Calculated properties

| formula | space group | system | experiment | functional | remark | result |
|---|---|---|---|---|---|---|
| Nb4CN3 | P3m1 | - | - | PBEsol | - | mass density 8.32 g/cc; E_hull (compound itself excluded from the hull) 101 meV per atom; N(E_F) 0.40 per eV per atom |
| sodium calcium scandium arsenide Na11Ca2Sc2As3 | No. 164 | - | - | r²SCAN | - | mean atomic volume 34.8 Å^3/atom |
| YNi4B | P6/mmm | - | band gap 0 eV (a metal, no gap) | PBEsol | - | calculated band gap 0.00 eV |
| BaN2 | C2/c | - | - | r²SCAN | - | largest atomic magnetic moment 0.22 Bohr magnetons; saturation magnetisation μ_0M_s 0.00 T; absolute spin polarisation at the Fermi level 0.00 %; energy of the lowest non-ferromagnetic order relative to the ferromagnetic state -28 meV per magnetic atom |
| CsHf2Zr4As3Te6 | No. 12 | - | - | r²SCAN | - | net spin moment 0.00 μB/atom |
| niobium vanadium oxide Nb3V5O20 | No. 85 | - | - | r2SCAN+U | - | bulk modulus K 42 GPa |
| Ag2HgSnTe3S | No. 8 | - | - | HSE06 | - | calculated band gap 0.55 eV |
| Be2Mn2Al3Rh5Se16 | No. 10 | - | - | r²SCAN | - | mass density 5.87 g/cc; E_hull (compound itself excluded from the hull) 26 meV per atom |
| silver tungsten selenide Ag2WSe4 | No. 121 | - | - | HSE06 | - | calculated band gap 1.69 eV |
| Cs2RbTlCu4Ge4Se12 | No. 103 | - | - | HSE06 | - | net spin moment 0.00 μB/atom |
| lutetium magnesium sulfide LuMg2S3 | No. 164 | - | - | r2SCAN+rVV10 | - | net spin moment 0.00 μB/atom |
| BiGe2O6 | No. 162 | - | - | G0W0@r2SCAN | - | band narrowing at E_F from r2SCAN to G0W0 -11 %; width of the occupied bands in r²SCAN-based single-shot GW 11.46 eV; Fermi-level renormalisation factor Z from single-shot GW on r²SCAN 0.60 |
| intermetallic Sc2HfTi6 | No. 191 | - | - | r2SCAN, from the Fermi surface | - | average plasma frequency 2.62 eV |
| zinc gallium hafnium nitride ZnGa2HfN4 | No. 121 | - | - | HSE06 | - | calculated band gap 3.39 eV |
| scandium carbide Sc3C4 | No. 83 | - | - | r²SCAN | - | heat of formation -0.51 eV atom⁻¹ |
| LiGeB6 | No. 64 | - | - | r²SCAN | - | net spin moment 0.00 μB/atom |
| Sn3GeTe4 | R3m | temperature: 600, bands: hse06, carriers: electrons, doping: 19 | - | r2SCAN's bands fitted to HSE06's (with spin-orbit coupling) | - | E_g of the adopted band structure in HSE06 with spin-orbit interaction 0.37 eV |
| cesium holmium telluride CsHo2Te3 | No. 160 | - | - | PBEsol | 4f moments left out | net spin moment 0.00 μB/atom |
| copper cobalt oxide CuCo2O4 | No. 141 | - | - | r2SCAN+U | - | bulk modulus K 210 GPa |
| hexagonal diamond Si | No. 194 | - | Si (diamond, Fd-3m): linear thermal expansion coefficient 2.56 10⁻⁶/K | r²SCAN | - | α_V/3 at room temperature (r2SCAN, full QHA) 2.8 ×10⁻⁶ K⁻¹; proportion of the positive part of the thermal expansion coefficient α at room temperature cancelled by phonons with Grüneisen parameter γ < 0, from the r2SCAN functional 31 % |
| LaBN2 | No. 4 | - | - | r²SCAN | - | net spin moment 0.00 μB/atom |
| copper nickel vanadium oxide CuNiVO4 | No. 63 | double counting: following, bands: r2scan, kelvin: 600, wavelength: 633 | - | r2SCAN+DMFT at 600 K with no U on the anions, paramagnetic, at long wavelengths | - | zero-frequency electronic refractive index n(0) within DMFT 2.44 |
| potassium gallium tin phosphide KGa3SnP4 | No. 156 | temperature: 300 | - | r2SCAN+rVV10 | - | largest principal value of the r2SCAN BTE lattice thermal conductivity tensor at room temperature 14.13 W/mK; mean κ_lat at room temperature with no phonon–isotope scattering (r2SCAN phonon BTE) 11.14 W/mK; τ_4ph⁻¹/τ_tot⁻¹ for heat-carrying modes (r2SCAN-BTE, T = 300 K) 12.7 %; Λ at κ_cum/κ_L = 0.5 (r2SCAN phonon BTE, 300 K) 48.0 nm; phononic thermal conductivity κ_ph parallel to the crystallographic a axis at room temperature from the BTE at the r2SCAN level 14.13 W/mK; r2SCAN lattice thermal conductivity κ_L in the b direction at room temperature from the phonon Boltzmann equation 14.13 W/mK |
| SrLaZrTaO4N2 | No. 7 | - | - | HSE06 | - | calculated band gap including spin-orbit coupling 2.57 eV |
| delafossite CuAlO2 | No. 166 | temperature: 300 | - | Boltzmann equation in r2SCAN+U | - | mean relative phonon linewidth at room temperature (BTE, r2SCAN+U) 1.82 %; coherence fraction κ_C/κ_L at room temperature (r2SCAN+U, BTE) 0.29 % |
| GeNbCl5F3 | No. 2 | - | - | the Bethe-Salpeter equation (on r2SCAN's bands) | - | S_1 exciton binding energy (BSE) 2.613 eV; energy of the first non-dark singlet exciton relative to the lowest singlet 2171 meV; ΔE_ST 518.7 meV |
| ordered Cd0.5Zn0.5Se | No. 115 | temperature: 300 | - | Boltzmann equation in PET-MAD, on a structure that the potential relaxed and DFT didn't | - | ratio of coherences' conductivity κ_C to total lattice thermal conductivity at room temperature (Boltzmann equation, machine-learned force field) 0.91 %; relative weight of the four-phonon channel in the scattering of phonons that carry heat, from MLIP-based Boltzmann transport at room temperature 16.4 %; mean free path above which phonons carry half of the heat at room temperature (Boltzmann transport, machine-learned potential) 109.6 nm; κ_ph(300 K) along a from Boltzmann transport with a machine-learned force field 8.05 W/mK; phononic thermal conductivity κ_ph parallel to the crystallographic b axis at room temperature from the BTE with a machine learning potential (MLP) 8.05 W/mK; lattice contribution to the c-axis thermal conductivity at room temperature from Boltzmann transport theory with a machine learning potential (MLP) 6.99 W/mK |
| LiZr2RhIrCuSn2 | No. 160 | - | - | r2SCAN+rVV10 | - | bulk modulus K 158 GPa |
| cerium hafnium oxide CeHf7O16 | No. 3 | temperature: 300 | - | HSE06 | - | lattice thermal conductivity along the c axis at room temperature (BTE, HSE06) 8.37 W/mK |
| magnesium ruthenium osmium boride Mg8Ru5Os3B32 | No. 6 | - | - | r2SCAN+rVV10 | - | E_hull (compound itself excluded from the hull) 48 meV per atom; cohesive energy E_c 5.94 eV atom⁻¹; N(E_F) 0.26 per eV per atom |
| CdZn2Sb3 | Pnnm | - | - | r²SCAN | - | net spin moment 0.00 μB/atom |
| zinc-blende MgSe | F-43m | temperature: 300 | - | r²SCAN | - | largest principal value of the r2SCAN BTE lattice thermal conductivity tensor at room temperature 26.88 W/mK; mean κ_lat at room temperature with no phonon–isotope scattering (r2SCAN phonon BTE) 29.84 W/mK; τ_4ph⁻¹/τ_tot⁻¹ for heat-carrying modes (r2SCAN-BTE, T = 300 K) 15.8 %; Λ at κ_cum/κ_L = 0.5 (r2SCAN phonon BTE, 300 K) 89.1 nm; phononic thermal conductivity κ_ph parallel to the crystallographic a axis at room temperature from the BTE at the r2SCAN level 26.88 W/mK; r2SCAN lattice thermal conductivity κ_L in the b direction at room temperature from the phonon Boltzmann equation 26.88 W/mK |